Task: estimate the PBE+D3(BJ) result for ReMoSe4 (space group P-6m2, hexagonal) (pressure: 1 GPa).
Answer: (V − V_0)/V_0 -1.865 %

Q: What does GGA-PBEsol give for NiCoSi4 (space group R-3m, rhombohedral)?
A: The total density of states (TDOS) at E_F is 0.196 states/eV per atom.

Q: What does GGA-PBEsol give for LiTaO3 (space group Cmcm)?
A: The structural energy difference relative to the R3c form is 185.8 meV/atom.

Task: estimate the PET-MAD-S 1.6 (machine-learned potential) result for ordered Mg0.375Zn0.625Te (space group Pmm2, orthorhombic) (Pmm2 chemical order, 58% hetero-pairs).
Answer: E_form -0.77 eV/atom

Q: What does rVV10 give for a 2D sheet of MoSeTe?
A: The IP is 5.14 eV.

Task: estimate the HSE06@PBE result for alpha-potassium carbonate (space group P6_3/mmc, hexagonal) (-3% axial strain in the [0001] direction).
Answer: calculated band gap 5.21 eV

Q: What does GGA-PBEsol give for Ni2GeTi (space group Pmmn, orthorhombic) (remark: without LO-TO splitting)?
A: The highest optical phonon frequency at Γ is 304 cm^-1.

Task: estimate the PET-OMat-S (machine-learned potential) result for Ru3NbO8 (space group Cmmm, orthorhombic).
Answer: mean atomic volume 11.1 A^3/atom

Task: estimate the rev-vdW-DF2 result for h-BN (space group P63/mmc).
Answer: mean atomic volume 9.0 A^3/atom
Experiment gives BN (P63/mmc) a volume of 9.04 Å³/atom (diffraction).

Q: What does GGA-PBE give for MnP-type PdSi (space group Pnma) (+1.6% biaxial strain in the (010) plane)?
A: The electronic DOS in a window of about ±0.2 eV centered on the Fermi energy is 0.282 states/eV per atom.

Task: estimate the PBE0+SOC result for NiAs-type barium oxide (+1% biaxial strain in (0001), no Poisson relaxation).
Answer: calculated band gap 4.49 eV
Measurements on unstrained BaO (Fm-3m) find a band gap of 4.2 eV (single crystal).

Q: What does r²SCAN+D4 give for KO3Cl phase II (space group R3m)?
A: The calculated band gap is 5.48 eV.
Experimentally, KO3Cl (P21/m) has a band gap of 8.0 eV (reflection and photoemission yield spectra).

Q: What does r²SCAN give for ordered W0.375Mo0.625N (space group C2/m, monoclinic) (+1% axial strain in the [001] direction)?
A: The lattice parameter a is 12.44 angstrom, the b is 2.839 angstrom, the cell length c is 9.971 angstrom, the theoretical density is 11.78 g cm⁻³, the mean nearest-neighbour distance is 2.154 angstrom and the shortest W–neighbor distance in the first coordination shell is 2.149 angstrom.

Task: estimate the MACE-MPA-0 (machine-learned potential) result for BiInZr2Te2 (space group P-4m2, tetragonal).
Answer: elastic constant C44 40.97 GPa and polycrystalline Poisson's ratio ν (Hill average) 0.302

Task: estimate the GGA-PBE result for HfSe2 (space group P21/c).
Answer: mean atomic volume 23.7 A^3/atom

Q: What does GGA-PBEsol give for Ni2ScSi2 (space group I4/mmm, tetragonal)?
A: The mean atomic volume is 13.6 A^3/atom.

Q: What does GGA-PBEsol give for α-Ta2C (space group P-3m1) (-1% biaxial strain in the (0001) plane) (remark: without LO-TO splitting)?
A: The highest optical phonon frequency at Γ is 680 cm^-1.

Task: estimate the SCAN result for SnSi2C3 (space group I-4m2, tetragonal) (+1.2% biaxial strain parallel to (001)).
Answer: hole effective mass (harmonic mean over directions) 0.420 m₀, E_strain 3.838 meV/atom and mean in-plane stress σ_∥ (positive = tensile) 4.230 GPa

Task: estimate the r²SCAN result for ordered GaP0.4As0.6 (space group Imm2, orthorhombic).
Answer: lattice parameter a 3.946 angstrom, b 19.72 angstrom, cell length c 5.576 angstrom, theoretical density 4.864 g cm⁻³ and mean nearest-neighbour distance 2.391 angstrom

Q: What does GGA-PBEsol give for TiHfN (space group Cmmm, orthorhombic) (+1.5% biaxial strain parallel to (001))?
A: The mean atomic volume is 13.8 A^3/atom.

Q: What does PBE+D3(BJ) give for β-manganese dioxide (remark: not the ground state)?
A: The theoretical density is 5.111 g cm⁻³, the mean nearest-neighbour distance is 1.886 angstrom, the lattice parameter a is 4.434 angstrom, the cell length c is 2.873 angstrom and the minimum distance from Mn to any other atom is 1.886 angstrom.
In experiments on MnO2 (P42/mnm), the density is 5 g/cm³ (pyrolusite) and a = 4.4 Å (pyrolusite (β, rutile type), approximate, rounded value).

Task: estimate the rSCAN result for AlAg (space group P-6m2, hexagonal).
Answer: electronic DOS in a window of about ±0.2 eV centered on the Fermi energy 0.218 states/eV per atom and mean Fermi velocity ⟨v_F⟩ 10.40 10⁵ m/s

Task: estimate the r²SCAN result for In2NSb (space group P3m1, trigonal).
Answer: theoretical density 6.325 g cm⁻³, mean nearest-neighbour distance 2.325 angstrom, lattice parameter a 3.393 angstrom, cell length c 9.622 angstrom and mean N-site bond distance (CN = 4) 2.142 angstrom

Task: estimate the GGA-PBEsol result for ordered GaP0.5As0.5 (space group P3m1, trigonal) (-1.5% biaxial strain parallel to (0001)) (remark: without LO-TO splitting).
Answer: highest optical phonon frequency at Γ 356 cm^-1